First-principles data

ZrNbTi6Si8 (P2/m), neutral Ti vacancy (site 3 of 4), 32-atom cell
functional: r2SCAN+SOC
N(E) within ~0.4 eV of E$_F$: 0.559 states/eV per atom

PtNi5 (P4/mmm), (110) surface, 7.3 Å film
functional: r2SCAN+rVV10
net magnetic moment μ: 0.70 μB/atom

KAuCl2 (No. 12), (1 0 0) slab, 16.3 Å thick
functional: r²SCAN
electron affinity (EA): 2.75 eV

aluminium tetraoxycarbide (Cmc2$_1$)
functional: r²SCAN
a: 5.738 angstrom
lattice constant b: 8.538 angstrom
cell parameter along the c axis: 9.095 angstrom
experiment: a = 5.76, b = 8.537, c = 9.121 Å (diffraction, on the paper's own axes)

Nb$_3$B$_4$ (Immm)
functional: HSE06
N(E) within ~0.4 eV of E$_F$: 0.247 states/eV per atom

Ca3ZnAl3Ge2 (P-62m), (10-10) surface, 18.1 Å film
functional: HISS
remark: doubtful: it includes the strain energy of another functional's geometry
surface energy per unit area: 0.93 J m⁻²

Zr$_4$VCN$_4$(110) slab (I4mm), 6.8-Å-thick slab
functional: r²SCAN
net magnetic moment μ: 0.14 μB/atom

MgAs$_2$O$_6$ (P$\bar{3}$1m), neutral As self-interstitial, 27-atom cell, chemical potentials of the pure elements
functional: r²SCAN
E$_{form}$: 6.78 eV